Compound, Space group, Case, measured, Theory, Remark, Vacuum work function [eV]
tetragonal BaFe₂S₄(100) surface, I4/m, 7.3 Å film, -, r2SCAN+rVV10, doubtful, 4.62
monoclinic NbWTe₄, Cm, "nanosheet, 1 layer", -, PBE+D3(BJ), -, 4.89
trigonal SnPbGe₂(112̄0) surface, P3m1, 6.7 Å film, -, DFT (PBE), -, 4.68
1T-TiSSe, P3m1, "nanosheet, 2 layers", -, DFT (PBEsol), -, 5.55
B2 CoGa(110) surface, -, 8.1 Å film, -, DFT (PBE), -, 4.83
hexagonal VMoN₂(112̄0) surface, P6₃/mmc, 4.2 Å film, -, DFT (r2SCAN), -, 3.96
C49 titanium disilicide(001) surface, Cmcm, 3.6 Å film, TiSi2 (Fddd): work function 3.95 eV, DFT-LDA, -, 4.51
orthorhombic PdAuSn₈(010) surface, C222, 17.7 Å film, -, DFT (PBE), -, 3.99
FeNiB2, Pmc21, "(010) surface, 7.8 Å film", -, DFT-LDA, doubtful, 5.47
RuCoSi₂, -, "slab cut parallel to the (100) plane, about 9 Å thick", -, DFT (PBE), -, 4.40
tetragonal Th₃Si₂(101) surface, P4/mbm, 5.4 Å film, -, DFT (PBEsol), -, 3.23
WMo2, P-3m1, "(10-10) surface, 15.3 Å film", -, DFT-LDA, -, 4.38
metallic rhodium, -, "slab cut parallel to the (0001) plane, about 11 Å thick, with Pd for the outermost Rh", -, DFT (PBEsol), -, 5.24
Ni3Sn4, C2/m, "(001) surface, 10.0 Å film", -, DFT (PBEsol), -, 4.37
rhombohedral ZrNbCN(112̄0) surface, R3m, 8.0 Å film, -, DFT (r2SCAN), -, 3.08
AlB2-type scandium diboride(112̄0) surface, -, 10.9 Å film, "work function 5 eV (single crystal, (11-20) face, synchrotron X-ray photoemission)", BLYP, -, 3.14
orthorhombic ordered Ta₀.₅Nb₀.₅N(100) surface, Imm2, 4.4 Å film, -, DFT (PBE), -, 4.00
cattierite (cobalt disulphide), -, "(001) facet, 8.1 Å film", -, DFT (r2SCAN), doubtful, 4.54
hexagonal lutecium(0001) surface, P6₃/mmc, 13.4 Å film, "Lu (hcp, P63/mmc): work function 3.3 eV", DFT-LDA, -, 3.62
InGaP2, R-3m, "(11-20) surface, 7.5 Å film", -, DFT-LDA, -, 4.97
L10 NiFe(110) surface, P4/mmm, 8.7 Å film, -, DFT (PBEsol), -, 4.71
C54 titanium digermanide(100) surface, -, 3.8 Å film, -, PW91, -, 4.13
orthorhombic ordered Zr₀.₅Ti₀.₅Si(100) surface, Pmn2₁, 9.3 Å film, -, DFT-LDA, -, 3.67
tetragonal LaIrSi₃(100) surface, I4mm, 8.5 Å film, -, DFT (PBE), -, 4.13